First-principles data

We ran DFT (PBE) on wurtzite LiCl (uniaxial strain ∥ [0001]: +1.6%, transverse dimensions constant) (remark: without LO-TO splitting) and found that its top zone-centre optical mode is 356 cm-1. Experimentally, LiCl (Fm-3m) has a highest zone-centre phonon of 201 cm⁻¹ (film, far-infrared transmission). We ran DFT (PBE) on orthorhombic WMo (Cmmm) (uniaxial strain ∥ [001]: +1.6%, transverse dimensions constant) (remark: without LO-TO splitting) and found that its top zone-centre optical mode is 228 cm-1. We ran DFT (PBEsol) on hexagonal LiZn2 (P6/mmm) (remark: without LO-TO splitting) and found that its top zone-centre optical mode is 310 cm-1. We ran DFT (PBEsol) on matlockite-type SrFCl (P4/nmm) (remark: without LO-TO splitting) and found that its top zone-centre optical mode is 309 cm-1. We ran DFT (PBEsol) on tetragonal Al4P3As (I-42m) (under biaxial strain of +1% in the (001) plane) (remark: without LO-TO splitting) and found that its top zone-centre optical mode is 423 cm-1. When tetragonal TiPt2Pd (P4mm) (same cell size and shape as TiCo2Pd) is calculated with EAM (force field) (remark: without LO-TO splitting), the top zone-centre optical mode is 321 cm-1. We ran optB88-vdW on YPtSb (F-43m) (remark: without LO-TO splitting) and found that its top zone-centre optical mode is 175 cm-1. When monoclinic PtNi3Ge2Si2 (Pm) is calculated with SevenNet-0 (machine-learned potential) (remark: without LO-TO splitting), the top zone-centre optical mode is 360 cm-1.